Benchmark for C2H10GaN (C2/c)

### Volume
| source | value | notes |
|---|---|---|
| expt. | 10.00 Å³/atom | 230 K, diffraction |
| expt. | 9.79 Å³/atom | 150 K, diffraction |
| r2SCAN+rVV10 | 8.97 Å³/atom | calculated |